Simulation summary

| Formula | Symmetry | Case | Theory | Remark | Result | experimental value |
|---|---|---|---|---|---|---|
| Ag$_2$SnSe$_3$ | - | thin film exposing the (010) face, ~13 Å thick ({110} of the parent cubic lattice), outermost Se replaced by S | DFT-r2SCAN | - | electron work function 5.19 eV | - |
| RbBeCl$_3$ | C2/m, no. 12 | neutral H$_{\mathrm{i}}$ center, supercell size: 30 atoms | rev-vdW-DF2 | - | total spin magnetic moment of the cell 1 Bohr magnetons | - |
| CsAlTe$_2$ | I4/mcm, no. 140 | (100) slab, 13.4 Å thick layer | LAK | - | ionization potential 5.37 eV | - |
| La$_2$Pd$_4$Pt$_2$Ga | C2/m, no. 12 | - | DFT-r2SCAN | - | volumetric mass density 11.25 g/cc; avg. NN distance r$_{NN}$ 2.634 Å; lattice constant a 9.861 Å; b-axis lattice constant 5.748 Å; c 6.248 Å; conventional unit cell angle β 104.2 deg | - |
| Ag2SbBS4 | Pmn21 | neutral B vacancy, 32-atom cell, from the pure elements | r2SCAN+D3(BJ) | - | E$_{form}$ 2.44 eV | - |
| Mg3Au2Zn4 | C2/m | - | DFT-PBEsol | - | formation energy from the elements -0.26 eV/atom | - |
| Cu$_2$Al$_3$ | P$\bar{3}$m1, no. 164 | Ca$_{\mathrm{Cu}}$ center, 1 out of 12 | BEEF-vdW | - | DOS within ~0.4 eV of E$_F$ 0.297 states/eV per atom | - |
| Sc$_6$AlSn | P4/mmm, no. 123 | neutral Al$_{\mathrm{Sc}}$ center (next to 8 Sc and 4 Sn), supercell size: 32 atoms | r2SCAN+SOC | - | DOS within ~0.4 eV of E$_F$ 1.304 states/eV per atom | - |
| W$_2$TiMoTe$_8$ | P1, no. 1 | neutral Te$_{\mathrm{W}}$ center, vs. pure elements, 24 atoms/cell | DFT-r2SCAN | doubtful: it includes the strain energy of another functional's geometry | E$_{form}$ 2.73 eV | - |
| Zn$_3$Se$_2$Te | Cc, no. 9 | (010) slab, 6.1 Å thick layer | HSE12 | - | electron affinity χ 3.18 eV | - |
| Sr$_7$Au$_3$ | P6$_3$mc, no. 186 | - | DFT-r2SCAN | - | lattice constant a 11.09 Å; c 7.238 Å | a = 11.07, c = 7.161 Å (diffraction) |
| CoTe | P4/nmm | Br substituting for Te, 1 in 16 | DFT-HSE06 | doubtful: it includes the strain energy of another functional's geometry | substitutional energy 0.46 eV | - |
| Ag2AlBS4 | C2 | - | DFT-HSE06 | - | calculated energy band gap 3.25 eV | - |
| CaFe$_2$Si$_2$ | I4/mmm, no. 139 | Ge$_{\mathrm{Si}}$ center, 1 out of 10 | PBEsol+DMFT | - | maximum dynamically screened moment of a d shell in the paramagnetic state 1.211 Bohr magnetons; highest instantaneous on-site magnetic moment of the d electrons 2.043 Bohr magnetons | - |
| Pd$_4$Pt$_2$CoAl$_2$ | Cm, no. 8 | - | DFT-r2SCAN | - | volumetric mass density 12.01 g/cc; avg. NN distance r$_{NN}$ 2.557 Å; average distance between Pd and its 12 nearest neighbours 2.768 Å; average distance between Pt and its 12 nearest neighbours 2.767 Å | - |
| CaYPd8B2 | P-31m | neutral B vacancy, 36-atom cell | DFT-HSE06 | - | DOS within ~0.4 eV of E$_F$ 0.263 states/eV per atom | - |
| VO$_2$ (vanadium(IV) oxide) | C2/m, no. 12 | - | DFT-r2SCAN | - | polycrystalline longitudinal elastic wave velocity v$_l$ 7.478 km/s; polycrystalline shear wave velocity 3.958 km/s; θ$_D$ from elastic constants 606.4 K | VO2 (phase not stated): Debye temperature = 700 K (powder, calorimetric, from heat capacity at 150 K, insulating phase) |
| Rh$_3$NiZn$_4$ | P4/mmm, no. 123 | Pd$_{\mathrm{Ni}}$ center, 1 out of 4 | r2SCAN+rVV10 | doubtful | DOS within ~0.4 eV of E$_F$ 0.516 states/eV per atom | - |
| Ag$_3$Hg$_2$In$_3$Se$_8$ | P$\bar{4}$, no. 81 | - | DFT-r2SCAN | - | formation energy from the elements -0.46 eV/atom | - |
| Rh2AgZn3 | Cmmm | neutral Ag vacancy, 24-atom cell, from the pure elements | r2SCAN+D3(BJ)+SOC | - | E$_{form}$ 0.56 eV | - |
| YPd$_6$Cu$_6$ | C2/m, no. 12 | Cd$_{\mathrm{Pd}}$ center (site 3 of 3), 1 out of 12 | DFT-PBEsol | - | substitutional energy 0.08 eV | - |
| Sc$_4$Ga$_3$Ge | Pmm2, no. 25 | neutral Ge$_{\mathrm{Sc}}$ center (next to 6 Ga and 1 Ge), supercell size: 32 atoms | DFT-HSE06 | - | DOS within ~0.4 eV of E$_F$ 0.509 states/eV per atom | - |
| Ag9In2Ga | P4/mmm | neutral In vacancy, 24-atom cell | DFT-r2SCAN | - | average outward displacement of the defect's nearest neighbors -0.040 Å; largest host-atom relaxation distance 0.069 Å | - |
| LiCaCoH6 | F-43m | (110) surface, 7.1 Å film | DFT (LDA) | doubtful: it includes the strain energy of another functional's geometry | surface energy γ 0.72 J m⁻² | - |
| RbMgBiCl$_6$ | P312, no. 149 | - | DFT-PBEsol | - | calculated max. energy gap near E$_F$ 3.892 eV; calculated E$_{gap}$ (HOMO-LUMO) 3.892 eV | - |
| ScRu$_4$Sn$_3$ | I4/mmm, no. 139 | (100) slab, 6.7 Å thick layer | DFT-HSE06 | - | calculated energy band gap 0.00 eV | - |
| Ta$_3$CSe$_3$ | R$\bar{3}$, no. 148 | 2D form, 2-layer | vdW-DF3-opt2 | - | DOS within ~0.2 eV of E$_F$ 0.390 states/eV per atom | - |
| Ti$_3$RhCo$_5$Ir$_3$ | P2/m, no. 10 | - | DFT-PBEsol | - | incompressibility 270 GPa | - |
| BaScAuTe$_3$ | Cmcm, no. 63 | (110) slab, 8.3 Å thick layer | DFT (LDA) | - | electron affinity χ 3.68 eV | - |
| TiMo$_3$ | Fm$\bar{3}$m, no. 225 | (110) slab, 8.8 Å thick layer | DFT-r2SCAN | - | avg. NN distance r$_{NN}$ 2.644 Å; slab thickness between the outermost nuclei 6.697 Å; minimum interatomic distance 2.579 Å | - |
| K$_2$SCl$_4$Br$_2$ | I4/m, no. 87 | (101) slab, 17.0 Å thick layer | MS1 | - | ionization potential 6.21 eV | - |
| ordered Mg$_{0.5}$Zn$_{0.5}$O | Pna2$_1$, no. 33 | (100) slab, 8.5 Å thick layer | MACE-MPA-0 (machine-learned potential) | - | surface energy γ 1.09 J m⁻² | - |